Simulation summary

* orthorhombic lanthanum tungsten nitride (#63): HSE06 theoretical bandgap 2.33 eV [measured: LaWN3 (R3c): band gap 1.2 eV (powder)]
* RhGe3BP4 (P1): HSE06 theoretical bandgap 1.79 eV
* hexagonal KBaPb6 (#187): r²SCAN+rVV10 theoretical bandgap 0.00 eV
* perovskite lanthanum rhodate: r²SCANh theoretical bandgap 1.73 eV [measured: band gap 1.35 eV]
* tetragonal MgFeBeH6 (#85): r2SCAN theoretical bandgap 2.51 eV
* cubic thorium monoselenide (#225), no spin: r2SCAN theoretical bandgap 0.00 eV [measured: ThSe (Fm-3m): band gap 0 eV (a metal, no gap)]
* trigonal barium hexafluorophosphate (#164): DD-r²SCANH with spin-orbit coupling theoretical bandgap 14.46 eV
* LiCr5S8 (F-43m): r2SCAN theoretical bandgap 0.00 eV
* orthorhombic barium thiosilicate (#62): r²SCANh theoretical bandgap 3.81 eV
* tetragonal RbNaCdTe2 (#119): DD-RSH-CAM with spin-orbit coupling theoretical bandgap 2.30 eV
* K2BaPt2Te4 (Immm): HSE06 theoretical bandgap 0.65 eV
* monoclinic SrBr2·2H2O (#12): r²SCAN+rVV10 theoretical bandgap 5.01 eV
* tetragonal AgPdF3 (#140): HSE06 theoretical bandgap 3.02 eV
* cubic Tl3TaS4 (#215): HSE06 theoretical bandgap 1.74 eV [measured: Tl3TaS4 (I-43m): band gap 2.6 eV]
* orthorhombic YPtAl2 (#63): r2SCAN theoretical bandgap 0.00 eV
* rhombohedral Co3Hf3SbTe3 (#160): HSE06 theoretical bandgap 0.63 eV